First-principles data

Compound, Symmetry, System, experimental value, Theory, Remark, Result
ordered RuSn₀.₂₅Si₀.₇₅, "R3, No. 146", -, -, MACE-MPA-0 (machine-learned potential), -, volume 14.4 Å³ per atom
In6GaPAs6, Imm2, +3.6% shear strain between [010] and [001], -, DFT-PBE, -, mean distance to the nearest neighbour 2.612 Å; shortest distance from As to its first shell of neighbours 2.526 Å; longest distance from As to its first shell of neighbours 2.686 Å
gallium selenide, "C2/m, No. 12", -, GaSe (P63/mmc): volume 24.24 Å³/atom (diffraction), SevenNet-0+D3(BJ) (machine-learned potential), -, volume 24.6 Å³ per atom
CrNbS₄, -, 2D sheet, -, DFT-PBE, not the ground state, mean distance to the nearest neighbour 2.398 Å; height between the outermost atoms 2.976 Å; lattice constant a 3.399 Å; lattice constant b 5.749 Å; mean distance from the S site to its 3 nearest neighbours 2.427 Å
PdPt₃Ge₂Si₂, "Pm, No. 6", "ε_biax = +2.4% in the (001) plane, all other strains zero", -, DFT-PBE, -, calculated band gap 0.00 eV
Co₅CuSn₆, "P3̄m1, No. 164", -, -, PET-OMat-S (machine-learned potential), -, shear modulus (Hill average) 36.83 GPa; Young's modulus (Hill average) 98.41 GPa; elastic constant C11 121.8 GPa; elastic constant C12 68.77 GPa; elastic constant C13 98.70 GPa; elastic constant C33 167.8 GPa
thallium(I) oxide, -, "2D sheet, in-plane ε_xx = ε_yy = -3%", -, DFT-r2SCAN, -, electron affinity 3.98 eV
Y₂GeSiO₇, "Cm, No. 8", "(010) biaxial strain, ε = -1%", -, DFT-PBE, doubtful, hole mass (harmonic mean over directions) 3.247 m_e
CaZrRh₂In₁₀, "Pmmm, No. 47", -, -, DFT-PBE, -, calculated band gap 0.00 eV
K2GeF6, P-3m1, -1% uniaxial strain along [0001], -, DFT-PBEsol, -, "energy relative to the unstrained cell 0.413 meV/atom; uniaxial stress, positive in tension -0.440 GPa"
ordered Cd₀.₂₅Hg₀.₇₅Se₀.₂₅Te₀.₇₅, "P4/mmm, No. 123", -, -, DFT-PBE, -, density of states within about 0.2 eV of the Fermi level 0.505 states/eV per atom
ZrPtS2Se2, C2/m, +0.5% biaxial strain in the (100) plane, -, PBE+D3(BJ), -, "energy relative to the unstrained cell 0.324 meV/atom; mean in-plane stress, positive in tension 0.568 GPa"
LaTaO4, P-4m2, on the lattice of YTaO4, -, GW (G₀W₀@PBE), -, calculated band gap 2.67 eV
ordered In₀.₅Ga₀.₅Se₀.₅Te₀.₅, "R3m, No. 160", "(0001) biaxial strain, ε = -1%", -, PBE+D3(BJ), without LO-TO splitting, highest zone-center phonon 249 cm⁻¹
greenockite (cadmium sulfide), -, "(0001) biaxial strain, ε = +1.5%", -, DFT-PBE, -, strain normal to the (0001) plane -1.344 %
AlNbO4, Imm2, +2% biaxial strain in the (001) plane, -, DFT-PBE, -, lattice constant a 3.897 Å; lattice constant b 6.151 Å; lattice constant c 8.580 Å; density 2.969 g/cm³; mean distance to the nearest neighbour 1.843 Å; shortest distance from Al to its first shell of neighbours 1.794 Å
sphalerite (zinc sulfide), -, -, "electronic permittivity 5.14 (zincblende), refractive index 2.368 (β, cubic, single crystal, at 589 nm); ZnS (wurtzite, P63mc): size of the birefringence 0.004 (single crystal, at 1400 nm)", DFT-PBEsol, -, mean electronic relative permittivity 6.064; long-wavelength refractive index (mean over directions) 2.462; birefringence (extraordinary less ordinary index) 0.000
ThB6, Pm-3m, -, -, DFT-r2SCAN, without LO-TO splitting, highest zone-center phonon 1324 cm⁻¹
ordered Ta₀.₅Nb₀.₅VN₂, "Pm, No. 6", uniaxial strain ∥ [100]: -0.75%, -, PET-OMat-S (machine-learned potential), -, "energy relative to the unstrained cell 1.034 meV/atom; uniaxial stress, positive in tension -4.327 GPa"
α-GeTe, R3m, "+2.4% uniaxial strain along [0001], other dimensions held", -, RPBE, -, lowest optical phonon at the zone centre (negative if imaginary) 109.9 cm⁻¹
La₂NiMnS₆, "Fm3̄m, No. 225", at 7.5 gigapascals, -, PW91, -, density of states within about 0.2 eV of the Fermi level 0.290 states/eV per atom; spin polarisation near the Fermi level -13.58 %; largest spin moment on one atom 2.700 μB
MoSiC2, P63mc, -, -, r2SCAN+D3(BJ), -, density of states within about 0.2 eV of the Fermi level 0.304 states/eV per atom
Ag₃Bi₂SbSe₆, "P3̄m1, No. 164", shear strain of +3.6% between the [11̄00] and [0001] directions, -, DFT-HSE06, -, calculated band gap 0.41 eV
Ga6InAlN8, P-42m, +0.5% biaxial strain in the (001) plane, -, DFT-PBEsol, -, volume 11.8 Å³ per atom
HfSnS₃Se, "P3m1, No. 156", -, -, PBE+D3(BJ), -, formation energy -1.06 eV per atom
Ti₂NiAl₅, "P2, No. 3", -, -, DFT-r2SCAN, -, density of states within about 0.2 eV of the Fermi level 0.577 states/eV per atom
ordered W₀.₅Mo₀.₅S₂, -, "2D sheet, in-plane ε_xx = ε_yy = +4%", -, HSE06@PBE, -, calculated band gap 1.39 eV
TiSTe, "P6̄m2, No. 187", -, -, TPSS, doubtful: it includes the strain energy of another functional's geometry, formation energy -0.84 eV per atom
Nb₃Fe₃Ga₂C₂, "P4̄m2, No. 115", constrained to the Cr₃Fe₃Ga₂C₂ lattice, -, RPBE, -, density of states within about 0.2 eV of the Fermi level 0.719 states/eV per atom; spin polarisation near the Fermi level -0.12 %; largest spin moment on one atom 1.286 μB
WMoN2, C2/m, +0.5% uniaxial strain along [010], -, revPBE, "doubtful: the average over energy may be far from the value at the Fermi level itself, and can even change the other way", density of states within about 0.4 eV of the Fermi level 0.460 states/eV per atom
sodium antimonate, "Cmcm, No. 63", -, "NaSbO3 (ilmenite, R-3): band gap 3.6 eV", HSE03, -, calculated band gap 2.27 eV
HfTa₃O₈, "Cmmm, No. 65", -, -, MACE-MPA-0 (machine-learned potential), -, volume 10.5 Å³ per atom